DFT results

compound; symmetry; case; theory; remark; result; experiment
AsAl2BN4; No. 6; -; DFT-PBEsol; -; hole eff. mass (directional harmonic avg.) 1.140 mₑ; -
VW3; No. 65; +2.4% biaxial strain in (010), no Poisson relaxation; DFT-PBEsol; without LO-TO splitting; highest Γ-point phonon frequency 240 1/cm; -
ZnSO4; No. 216; pressure: 6 GPa; GW (G0W0 from PBE); -; computed band-gap energy 8.36 eV; -
Pb2Zr2P3Cl3; No. 187; -; DFT-PBE; -; cell volume per atom 23.1 Å³/atom; -
YSc3In2N6; Cm; -; DFT-PBE; -; "unit-cell edge length a 14.40 Å; b lattice parameter 3.303 Å; cell length c 6.516 Å; crystallographic density Dx 5.901 g/cc; mean NN distance 2.262 Å; ∠(a, c) of the conventional cell 102.5 °"; -
Ba4Hf3ZrS12; P-1; -3% uniaxial strain along [001]; DFT-PBEsol; -; cell volume per atom 23.6 Å³/atom; -
ZrSiC2; No. 186; -; SCAN; -; effective mass of electrons 0.50 mₑ; -
InAlO3; No. 194; +2% biaxial strain in (0001), no Poisson relaxation; MACE-MPA-0 (machine-learned potential); -; "strain energy 10.84 meV per atom; ⟨σ∥⟩ (tension positive) 7.365 GPa"; -
SnGeSi2O8; No. 44; -; DFT-PBEsol; -; hole eff. mass (directional harmonic avg.) 1.340 mₑ; -
Sn3SO6; No. 11; -; DFT (LDA); -; cell volume per atom 14.6 Å³/atom; -
Cd4Mn2S3Se3; P3m1; on the lattice of Cd4Zn2S3Se3; DFT-PBE; -; largest on-site spin moment 4.761 μB; -
β-quartz GeO2; -; -; SevenNet-0 (machine-learned potential); -; cell volume per atom 16.8 Å³/atom; GeO2 (P42/mnm): volume = 9.26 Å³/atom (diffraction)
GaAlAs2; No. 156; -; LAK; -; hole eff. mass (directional harmonic avg.) 0.227 mₑ; -
V3Hf2Ta3C8; No. 6; -; PET-OMAD-S (machine-learned potential); without LO-TO splitting; highest Γ-point phonon frequency 750 1/cm; -
Pb2ZrTiO6; No. 99; under biaxial strain of -2.4% in the (001) plane; PET-OMat-S (machine-learned potential); without LO-TO splitting; highest Γ-point phonon frequency 823 1/cm; -
Hf4TiO10; No. 12; at the lattice parameters of Hf4ZrO10; DFT-PBEsol; doubtful; effective mass of electrons 2.40 mₑ; -
In2O3; Pbcn; +0.5% biaxial strain in the (001) plane; DFT (r2SCAN); -; "strain energy 0.471 meV per atom; ⟨σ∥⟩ (tension positive) 1.496 GPa"; -
La2MnAlO6; No. 123; pressure: 5 GPa; DFT-PBEsol; doubtful; "DOS near EF (about ±0.2 eV) 0.176 states/eV per atom; spin polarization ratio near the Fermi energy -35.28 %"; -
MoSn3S8; No. 166; under biaxial strain of +2.4% in the (0001) plane; DFT (r2SCAN); -; "DOS near EF (about ±0.4 eV) 0.451 states/eV per atom; strain energy 6.742 meV per atom; ⟨σ∥⟩ (tension positive) 1.862 GPa"; -
RuCuAl2; No. 123; -; DFT-PBE; -; lowest q = 0 optical phonon frequency ν_opt (minus sign if imaginary) 135.3 1/cm; -
Ni5CuAl6; No. 65; -; DFT-PBEsol; -; DOS near EF (about ±0.4 eV) 0.345 states/eV per atom; -
Tl2TeCl6; No. 225; -1% uniaxial strain parallel to [001]; DFT-PBE; -; hole eff. mass (directional harmonic avg.) 3.647 mₑ; -
NbTaO4; No. 65; -; r²SCAN+D3(BJ); doubtful: it includes the strain energy of another functional's geometry; enthalpy of formation -2.78 eV/atom; -
Fe3Pd2; No. 139; -; PET-OMat-S (machine-learned potential); -; "modulus of rigidity (Hill average) 47.28 GPa; Young's modulus (Voigt–Reuss–Hill average) 128.9 GPa; ν (Hill average) 0.363; polycrystalline longitudinal sound velocity 4.832 km s⁻¹; transverse elastic wave velocity in the polycrystal 2.240 km s⁻¹; Debye temperature (elastic) 316.2 K"; -
HfZrFeAl; No. 216; -; PET-OMat-S (machine-learned potential); -; enthalpy of formation 0.02 eV/atom; -
Li2TaNbO6; No. 5; under biaxial strain of +1.5% in the (001) plane; DFT-PBE; -; "hole eff. mass (directional harmonic avg.) 1.849 mₑ; strain energy 3.238 meV per atom; ⟨σ∥⟩ (tension positive) 3.225 GPa"; -
SrAu2; No. 191; -; PET-OMAD-S (machine-learned potential); -; cell volume per atom 24.5 Å³/atom; SrAu2 (Imma): volume = 24.15 Å³/atom (diffraction)
CdZnCl2Br2; No. 8; +3% biaxial strain in (100), no Poisson relaxation; PBE+D3(BJ); doubtful; hole eff. mass (directional harmonic avg.) 1.574 mₑ; -
GeBiInTe4; -; two-dimensional crystal, in-plane εxx = εyy = -1%; DFT (LDA); doubtful; electron affinity χ 4.75 eV; -
L21 MnFe2Al; -; -; DFT (LDA); not the ground state; "DOS near EF (about ±0.2 eV) 0.732 states/eV per atom; mean Fermi velocity ⟨vF⟩ 1.030 10⁵ m/s; spin polarization ratio near the Fermi energy 83.03 %; largest on-site spin moment 1.936 μB"; -
La2Ti2O7 pyrochlore; -; -; DFT-PBE; -; computed direct band gap 2.810 eV; La2Ti2O7 (monoclinic perovskite, P21): band gap = 3.8 eV
NaCuHgTe2; No. 115; -; DFT-PBEsol; doubtful; "single-crystal elastic constant C11 61.48 GPa; single-crystal elastic constant C12 25.84 GPa; single-crystal elastic constant C13 32.53 GPa; single-crystal elastic constant C33 62.66 GPa; single-crystal elastic constant C44 -3.49 GPa"; -